When NiCu4Zn5 (P4/mmm) (+0.8% biaxial strain in the (001) plane) is calculated with PET-OMat-S (machine-learned potential), the E_strain is 0.239 meV atom⁻¹ and the average in-plane stress (tensile positive) is 0.322 GPa. In the lab, ZrSiO4 (zircon, I41/amd) shows a formation enthalpy of -2034.2 kJ/mol, or -3.5138 eV/atom (298.15 K). When ZrSiO4 (Pmc21, no. 26) is calculated with SevenNet-0 (machine-learned potential), the ΔH_f is -3.00 eV per atom. We ran DFT-PBE on HfZr2TiO8 (Pm, no. 6) ((001) biaxial strain, ε = +3%) and found that its m_e* is 1.21 m₀. When RuCoNiSi6 (P3m1, no. 156) is calculated with DFT (LDA), the DOS within ~0.2 eV of E_F is 0.387 states/eV per atom. In the lab, AlAg (R-3m) shows a volume of 17.18 Å³/atom (diffraction). When AlAg (C2/m) is calculated with PET-MAD-S 1.6 (machine-learned potential), the volume is 16.4 Å^3/atom. We ran RPBE on TaNbAl6 (P4/mmm, no. 123) ((001) biaxial strain, ε = -0.5%) and found that its DOS within ~0.2 eV of E_F is 0.129 states/eV per atom. In the lab, SiO2 (phase not stated) shows a band gap of 9.0 eV (300 K). We ran HSE06@PBE on alpha-cristobalite SiO2 and found that its calculated energy band gap is 7.33 eV. When SrTi2ZrO6 (P4/mmm, no. 123) (P = 12 GPa) is calculated with DFT-PBE (remark: doubtful), the net magnetic moment μ is 0.00 μB per atom. We ran EAM (force field) on W12Pt2AgAl (P2/m, no. 10) and found that its lowest optical-branch frequency at the BZ center (negative for an imaginary mode) is 87.80 1/cm. We ran DFT-PBE on Li2FeP2Se6 (P312, no. 149) and found that its maximum site-projected spin moment is 3.168 μ_B. When ScInGaN3 (Imm2, no. 44) is calculated with PET-OMat-S (machine-learned potential), the Hill-averaged shear modulus G_H is 54.93 GPa, the E_VRH is 145.4 GPa, the Voigt-Reuss-Hill Poisson ratio ν_VRH is 0.323, the polycrystalline longitudinal sound velocity is 6.286 km s⁻¹, the isotropic aggregate V_S is 3.212 km s⁻¹ and the Debye temperature from elastic constants is 443.3 K. When PbSnF2I2 (P4mm, no. 99) is calculated with DFT-r2SCAN, the m_e* is 0.39 m₀.